Formula & Space group & Case & Functional & Remark & Result & measured \\
\hline
Ca6 S4 Se1 Te1 & C2 & - & r²SCAN & - & computed band gap 2.39 eV & - \\
Al1 In3 N1 Sb3 & Amm2 & - & GGA-PBEsol & - & ΔH_f 0.11 eV per atom & - \\
Al1 O2 S1 Y1 & P4mm & in the unit cell of BiAlO2S & r²SCAN & - & frequency of the lowest Γ-point optical mode (negative values denote imaginary frequencies) 186.2 cm⁻¹ & - \\
ordered Al0.75In0.25As & P-43m & at 3 gigapascals & GGA-PBEsol & - & volume per atom 23.1 Å3/atom & - \\
Ti1 Zn1 & P-6m2 & - & MACE-MPA-0 (machine-learned potential) & - & volume per atom 16.3 Å3/atom & - \\
Cs2Li4BiSb & Pmm2 & - & GGA-PBEsol & - & ΔH_f -0.55 eV per atom & - \\
tetragonal SrCuO2 & - & uniaxial strain ∥ [100]: +0.75% & mBEEF & - & electronic DOS in a window of about ±0.2 eV centered on the Fermi energy 0.179 states/eV per atom; average Fermi velocity 6.786 10⁵ m/s; strain energy 0.256 meV per atom; σ (uniaxial, tension positive) 1.458 GPa & - \\
ordered Mg2Sn0.5Ge0.5O4 & F-43m & - & r²SCAN & - & volume per atom 10.7 Å3/atom & - \\
C2 F2 O6 Rb5 Tl1 & Pm & - & vdW-DF2 & - & volume per atom 19.6 Å3/atom & - \\
As6 B1 Ga1 In4 & C222 & - & GGA-PBEsol & - & modulus of rigidity (Hill average) 31.79 GPa; Young's modulus (Voigt–Reuss–Hill average) 81.94 GPa; ν_VRH 0.289; H_V (empirical estimate) 4.800 GPa; longitudinal acoustic velocity (polycrystalline average) 4.363 km s⁻¹; aggregate shear-wave velocity V_S 2.378 km s⁻¹ & - \\
Cs3Ga3SbAs2H3 & R3 & - & PBE0-1/3 & - & modulus of rigidity (Hill average) 20.99 GPa; Young's modulus (Voigt–Reuss–Hill average) 51.74 GPa; largest normal-mode wavenumber at the simulation cell's Brillouin-zone center 1668 cm⁻¹; ΔE_mix vs. P3m1 CsGaSbH and P3m1 CsGaAsH 1.809 meV per atom; ν_VRH 0.232; longitudinal acoustic velocity (polycrystalline average) 3.557 km s⁻¹ & - \\
Hf1 Mn1 Pt1 Ti1 & P4mm & - & r2SCAN+rVV10 & - & volume per atom 15.4 Å3/atom & - \\
Co1 Ir1 W2 & I4/mmm & - & LDA & - & electronic DOS in a window of about ±0.2 eV centered on the Fermi energy 0.489 states/eV per atom; average Fermi velocity 6.508 10⁵ m/s & - \\
Cr1 Nb3 V2 & Cmmm & +1.2% (001) biaxial strain & LAK & - & electronic DOS in a window of about ±0.2 eV centered on the Fermi energy 1.349 states/eV per atom & - \\
In5 N6 Sc1 & P31m & - & revTPSS & doubtful: it includes the strain energy of another functional's geometry & ΔH_f -0.17 eV per atom & - \\
c-trizirconium tetranitride & I-43d & - & PET-OMat-S (machine-learned potential) & - & frequency of the lowest Γ-point optical mode (negative values denote imaginary frequencies) 120.2 cm⁻¹ & - \\
K1 Rb1 S1 & P63/mmc & - & MS2 & - & electron effective mass 0.32 m_0 & - \\
NiAs-type titanium monoarsenide & P63/mmc & at 6 gigapascals & r²SCAN & - & volume per atom 16.9 Å3/atom & - \\
Mo2 Nb2 Rh1 Ta1 & I4mm & at 12 gigapascals & GGA-PBEsol & - & volume per atom 15.4 Å3/atom & - \\
Bi2 Cl2 S1 Te1 & P3m1 & - & r2SCAN+D3(BJ) & - & volume per atom 30.6 Å3/atom & - \\
Co1 Fe1 Sn4 & I422 & - & HSE & doubtful & ΔH_f 0.04 eV per atom & - \\
Ag1 Al1 Ga2 Gd1 & I-4m2 & - & GGA-PBEsol & - & ρ 7.653 g/cm^3; mean nearest-neighbour distance 2.621 Å; cell length a 4.124 Å; lattice parameter c 11.01 Å; average of the 16 shortest interatomic distances from the Gd site 3.296 Å & - \\
rhodium orthovanadate & I41md & - & GGA-PBEsol & - & computed E_g (direct) 0.259 eV & - \\
dicalcium nitride hydride & R-3m & - & DD-RSH-CAM & - & computed E_g (direct) 3.591 eV & - \\
B4 N3 P1 & Pm & - & r²SCAN & - & computed band gap 1.27 eV & - \\
ScPd2Zn3 & P6/mmm & - & HSE & - & volume per atom 16.3 Å3/atom & - \\
Ge7Si3C4 & R3m & - & LDA & doubtful: it includes the strain energy of another functional's geometry & ΔH_f 0.53 eV per atom & - \\
tricalcium dibismuthide & P-3m1 & - & HSE & doubtful: it relaxed to a cell whose proportions differ from the given one's by over 8% & ΔH_f -0.98 eV per atom & formation enthalpy = -448 kJ/mol (La2O3 type (D5_2), 298 K) \\
Al2 Se5 & I4/m & uniaxial strain ∥ [100]: +2% & GGA-PBEsol & - & strain energy 1.547 meV per atom; σ (uniaxial, tension positive) 1.016 GPa & - \\
chalcopyrite copper indium disulfide & - & +3% (001) biaxial strain & r²SCAN & - & volume per atom 21.6 Å3/atom & unstrained CuInS2 (I-42d): volume = 21.04 Å³/atom (diffraction) \\
Hf3TiO8 & C2/m & -1.6% biaxial strain in the (001) plane & vdW-DF & - & strain energy 5.759 meV per atom; direction-averaged in-plane stress σ_ip (positive for tension) -4.675 GPa & - \\
Ag2 Cl6 Ga1 Na1 & R3 & - & r²SCAN & - & volume per atom 22.8 Å3/atom & - \\